Simulation summary

cubic Ta2Mg2O7 (Fd-3m) was studied in SevenNet-l3i5 (machine-learned potential), where its bulk modulus B0 equals 149 GPa.
Within EAM (force field), trigonal Al8CuAgW2 (P312) (remark: doubtful: it relaxed to a cell whose proportions differ from the given one's by over 8%) is found to have a bulk modulus B0 of 91 GPa.
Within DFT-PBEsol, θ-aluminum oxide is found to have a bulk modulus B0 of 193 GPa. In experiments on Al2O3 (corundum, R-3c), the bulk modulus is 257 GPa (298 K, isothermal, K' fixed at 4).
Within DFT-PBEsol, tetragonal cadmium germanium arsenide (P-4m2) is found to have a bulk modulus B0 of 59 GPa. Experimentally, CdGeAs2 (I-42d) has a bulk modulus of 69.9 GPa (from the measured elastic constants of Hailing et al. 1982).
Within HISS, tetragonal Ga2ScLa (P4/mmm) is found to have a bulk modulus B0 of 70 GPa.
Within HSE12, monoclinic V2GaAlO8 (Cm) is found to have a bulk modulus B0 of 157 GPa.
hexagonal CuNiTa (P-6m2) was studied in DFT-PBEsol, where its bulk modulus B0 equals 217 GPa.
trigonal CuAg5 (P-3m1) was studied in PET-MAD-S 1.6 (machine-learned potential), where its bulk modulus B0 equals 95 GPa.
Within DFT-PBEsol, Ir4P4Te3S (R3) is found to have a bulk modulus B0 of 180 GPa.
Within PET-OMat-S (machine-learned potential), SrCu2Ga3 (P6/mmm) is found to have a bulk modulus B0 of 65 GPa.
TaMoAuPt (Pmmm) was studied in PET-OMat-S (machine-learned potential), where its bulk modulus B0 equals 220 GPa.
monoclinic FrBr2 (C2/m) was studied in PET-MAD-S 1.6 (machine-learned potential), where its bulk modulus B0 equals 15 GPa.